First-principles data

Crystal & Space group & Case & expt. & Method & Volume [Å³/atom] \\
\hline
Nb3WO8 & Pm-3m, cubic & +0.8% [111] uniaxial strain & - & DFT-HSE06 & 10 \\
MoIrZn & P4mm, tetragonal & - & - & DFT (LDA) & 14 \\
rutile SnO2 & P4_2/mnm, tetragonal & - & volume = 11.92 Å³/atom (diffraction) & DFT (LDA) & 12 \\
YPtP2 & I-4m2, tetragonal & - & - & r2SCAN+rVV10 & 18 \\
Ta2W2S7Se & P3m1, trigonal & - & - & rVV10 & 20 \\
BaInAu2Zn & I-4m2, tetragonal & - & - & DFT-r2SCAN & 25 \\
ZrVAg & P4/nmm, tetragonal & - & - & MS2 & 18 \\
Pt3Se4Te2 & P3m1 & - & - & r2SCAN+D3(BJ) & 22 \\
WMn2Ga & Fm-3m, cubic & - & - & OFR2 & 12 \\
Au2Al3 & P-3m1, trigonal & - & - & DFT-r2SCAN & 18 \\
Y2CuAgSn & Amm2, orthorhombic & at a pressure of 6 GPa & - & PET-OMAD-S (machine-learned potential) & 20 \\
CsRb2Ir3S6 & Cm, monoclinic & - & - & PET-MAD-S 1.6+D3(BJ) (machine-learned potential) & 21 \\
ZnGaAlS2O2 & C2 & +2% biaxial strain in the (001) plane & - & MACE-MPA-0 (machine-learned potential) & 17 \\
ZrS3 & P21/m & - & - & DFT (LDA) & 20 \\
La3Zn3SiGe2 & R32, rhombohedral & - & - & HSEsol & 22 \\
zinc-blende InSb & F-43m & - & volume = 33.98 Å³/atom (diffraction) & HISS & 34 \\